Calculations on AgAuGa2Te4 (Pc) with r2SCAN+rVV10 yield a volume of 29.8 Å³ per atom.
With r2SCAN meta-GGA, we obtain for AcO4Ta (Pnma) a volume of 14.3 Å³ per atom.
Calculations on AcGaO3 (R-3c) with r2SCAN meta-GGA yield a volume of 12.3 Å³ per atom.
With r2SCAN meta-GGA, we obtain for NbTi2 (P-3m1) a volume of 17.6 Å³ per atom.
With r2SCAN meta-GGA, we obtain for Hf2N (Pnnm) (no spin) a volume of 15.3 Å³ per atom.
With r2SCAN meta-GGA, we obtain for RaTl (Cmcm) a volume of 45.1 Å³ per atom.
With r2SCAN meta-GGA, we obtain for Be2Cu5Ni (P4/mmm) a volume of 10.3 Å³ per atom.
Calculations on CaHfN3Zr (P3m1) with DFT (PBEsol) yield a volume of 12.4 Å³ per atom.
With r2SCAN meta-GGA, we obtain for Lu3Mg3Pt4Bi5 (I-4m2) a volume of 24.8 Å³ per atom.
With r2SCAN meta-GGA, we obtain for Co3Fe10Si11 (P3) a volume of 11.0 Å³ per atom.
Calculations on O8SeTe3 (P-1) with HSE06+D3 yield a volume of 14.4 Å³ per atom. In the lab, O8SeTe3 (P-1) shows a volume of 14.64 Å³/atom (diffraction).
Calculations on In15Mg2N24Sn2Y5 (P3) with r2SCAN meta-GGA yield a volume of 15.2 Å³ per atom.
With r2SCAN meta-GGA, we obtain for CdF13H8K7Mg6 (P-4m2) a volume of 12.9 Å³ per atom.
Calculations on Be2MgPt (Cmcm) with DFT (PBEsol) yield a volume of 13.8 Å³ per atom.
Calculations on Ag2HgS4Si (I-4) with r2SCAN+rVV10 yield a volume of 22.1 Å³ per atom.
Calculations on CaInPd2 (Fm-3m) with r2SCAN meta-GGA yield a volume of 19.0 Å³ per atom.
Calculations on O8SnZr3 (P-43m) with r2SCAN meta-GGA yield a volume of 11.2 Å³ per atom.
With r2SCAN+rVV10, we obtain for GeAsTe3 (R3m) a volume of 27.7 Å³ per atom.
Calculations on 2H-MoS2 with r2SCAN+rVV10 yield a volume of 18.2 Å³ per atom. When it is measured, the volume is 17.86 Å³/atom (diffraction).
With r2SCAN+rVV10, we obtain for HgIn2Se2 (P-3m1) a volume of 30.3 Å³ per atom.
Calculations on CaGe (Cmcm) with r2SCAN meta-GGA yield a volume of 24.6 Å³ per atom.
With r2SCAN meta-GGA, we obtain for H6Na2Ta (P-62m) a volume of 9.3 Å³ per atom.
With r2SCAN meta-GGA, we obtain for CoFe3Pa2 (Cm) a volume of 16.4 Å³ per atom.
With r2SCAN meta-GGA, we obtain for C2NTi3 (Immm) a volume of 9.9 Å³ per atom.